Computed values

* RbNiCrF6 (F-43m): DFT-r2SCAN energy of formation -2.80 eV per atom
* Cs2LuReH6 (Fm-3m): r2SCAN+rVV10 energy of formation 0.08 eV per atom
* FeIrBr6 (P-31c): r2SCAN+U+rVV10 density 5.68 g/cm³, energy above competing phases -3 meV/atom
* Tl2Pb7S10 (R3m): DFT-r2SCAN volume 27.4 Å³ per atom
* Be2MnO3 (Cc): r2SCANh band gap by r2SCANh 4.26 eV, excess of the least direct gap over the band gap by r2SCANh 0.20 eV
* Cu3Zr2F17 (R-3m): DFT-r2SCAN volume 14.3 Å³ per atom
* Pa2OsIr (Amm2): DFT-r2SCAN energy of formation -0.74 eV per atom
* Sr2MgP2 (P2_1/c): DD-r2SCANH with spin-orbit coupling computed band gap 2.78 eV
* chromium(III) arsenite (CrAsO3) (Pnma): r2SCAN+rVV10 volume 10.4 Å³ per atom
* NiMn(AsO4)F (C2/c): r2SCAN+U net moment 0.00 μB per atom
* AlWF6 (P-1): r2SCAN+U net moment 0.00 μB per atom
* LaAuSn (P-6m2): DFT-r2SCAN bulk modulus 55 GPa
* CaZnPb (P6_3/mmc): DFT-r2SCAN computed band gap 0.00 eV
* SrPd3H (Pm-3m): DFT-r2SCAN energy of formation -0.40 eV per atom
* KCuHfS3 (Cmcm): DFT-HSE06 computed least direct gap 1.69 eV [observed: band gap 1.7 eV (powder, diffuse reflectance)]
* Bi2ThSe5 (P-3m1): DFT-HSE06 computed band gap 1.19 eV
* ordered LiHg1.5Zn0.5O2 (Pmm2): DFT-r2SCAN density 7.44 g/cm³, energy above competing phases 76 meV/atom, cohesive energy 2.81 eV/atom
* MgIn2F4 (I4/mmm): DFT-HSE06 computed band gap 3.38 eV
* iron(III) iodide (FeI3) (C2/m): r2SCAN+U+rVV10 net moment 0.00 μB per atom
* UMn4P2 (P4_2/mnm): r2SCAN+rVV10 net moment 0.00 μB per atom
* Rb2Mn3SnAs4 (Cm): r2SCAN+rVV10 volume 25.7 Å³ per atom
* MnTiO4 (I4_1/a): r2SCAN+U largest altermagnetic splitting 0.24 eV, mean altermagnetic splitting 0.031 eV, lead of the best altermagnetic order over the best other 0.8 meV per magnetic atom
* CdMnRhO4 (Imma): DFT-r2SCAN density 6.66 g/cm³, energy above competing phases 55 meV/atom, cohesive energy 4.45 eV/atom
* potassium magnesium vanadate (KMgVO4) (I-4): DFT-HSE06 computed least direct gap 5.70 eV